DFT (LDA) predicts that Au4C3 (R-3m) (remark: without LO-TO splitting) has a top zone-centre optical mode of 618 cm⁻¹.
HSE06@PBE predicts that SnGe3Si2N8 (Pm) (biaxially strained by +1% in the (001) plane) has a calculated minimum direct energy gap of 3.893 eV.
DFT-PBEsol gives Ga2AlN3 (P63mc) a calculated minimum direct energy gap of 2.483 eV. As measured, Ga2AlN3 (alloy, P63mc) has a band gap of 4.09 eV (film, photoluminescence peak).
DFT-PBE gives AgCrWS4 (P2/m) a heat of formation of -0.43 eV atom⁻¹.
revTPSS gives ZnS (P3m1) a mh* (harmonic average over directions) of 0.399 m_e. Experimentally, ZnS (phase not stated) has a hole mass of 0.58 m_e (300 K, zincblende and wurtzite not distinguished).
DFT-PBEsol predicts that stannite-type Cu2ZnSnS4 has a compression modulus of 80 GPa. Experimentally, Cu2ZnSnS4 (ordered kesterite, I-4) has a bulk modulus of 74 GPa (300 K, high-pressure powder XRD).
HSE06@PBE predicts that GeC3 (P-4m2) has a calculated energy band gap of 2.26 eV.
rev-vdW-DF2 predicts that Si4C3Ge (Pmm2) has a density of states within about 0.2 eV of the Fermi energy of 0.114 states/eV per atom.
hybrid DFT (HSE06) gives a two-dimensional crystal of NbTeSe (remark: doubtful: this k-mesh is coarse for a metal) a WF of 4.76 eV.
DFT-PBEsol predicts that a two-dimensional crystal of LiBr has a VBM depth below vacuum of 7.31 eV.
PBE+D3(BJ) predicts that CuGaCl2Br2 (Cm) has a mean atomic volume of 23.0 Å3/atom.
PET-OMat-S (machine-learned potential) gives HfZrN2 (C2/m) a lowest zone-center optical phonon frequency (negative if imaginary) of 125.2 cm⁻¹.